First-principles data

DFT (PBEsol) predicts that the (110) face of TiHfN2 [P4/mmm, No. 123] (4.4 Å slab) has an E_vac − EF of 2.66 eV.

DFT (PBE) gives the (11-20) face of Si3CGe2 [P3m1, No. 156] (5.5 Å slab) an E_vac − EF of 4.76 eV.

r2SCAN meta-GGA predicts that the (001) face of NbTa2Ge4Si2 [C222, No. 21] (6.7 Å slab) has an E_vac − EF of 4.34 eV.

r2SCAN meta-GGA gives the (100) surface of MoNi3 [Pmmn] (8.4 Å film) an E_vac − EF of 5.06 eV.

r2SCAN meta-GGA predicts that the (010) face of NiPtRu2 [Cm, No. 8] (5.3 Å slab) has an E_vac − EF of 4.79 eV.

DFT (PBEsol) predicts that the (100) face of MoWSi4 [C2/m, No. 12] (15.6 Å slab) has an E_vac − EF of 4.52 eV.

In the lab, WSi2 (I4/mmm) shows a work function of 4.7 eV (300 K). DFT (PBEsol) gives the (001) face of tetragonal tungsten disilicide (3.9 Å slab) an E_vac − EF of 4.52 eV.

DFT (PBE) predicts that the (001) surface of HfZr2N3 [I4/mmm] (20.6 Å film) has an E_vac − EF of 2.12 eV.

DFT (PBEsol) predicts that the (10-10) face of NiAs-type nickel bismuthide (14.2 Å slab) has an E_vac − EF of 4.22 eV.

DFT (PBEsol) gives the (100) face of TiLiO2 [I41/amd, No. 141] (4.1 Å slab) an E_vac − EF of 1.96 eV.

DFT (PBEsol) gives the (0001) face of D019 Co3Nb (8.3 Å slab) an E_vac − EF of 5.04 eV.

In experiments on the (110) surface of Mo (Im-3m), the work function is 4.95 eV ((110) face). DFT-LDA predicts that the (110) face of molybdenum (19.9 Å slab) has an E_vac − EF of 4.85 eV.